Calculated properties

hcp Ir (P63/mmc, #194) was studied in optB88-vdW, where its cell volume per atom equals 14.8 A^3/atom. In experiments on Ir (Fm-3m), the volume is 14.15 Å³/atom (diffraction).
Mo2WSe6 (Cm) (at 0.5 GPa) was studied in GFN1-xTB (tight binding) (remark: doubtful: it relaxed to a cell whose proportions differ from the given one's by over 8%), where its cell volume per atom equals 19.2 A^3/atom.
K2InBiI5Br (P1, #1) was studied in PET-OMat-S (machine-learned potential), where its cell volume per atom equals 47.6 A^3/atom.
ZrHf2C2 (Immm, #71) was studied in PET-MAD-S 1.6 (machine-learned potential), where its cell volume per atom equals 15.2 A^3/atom.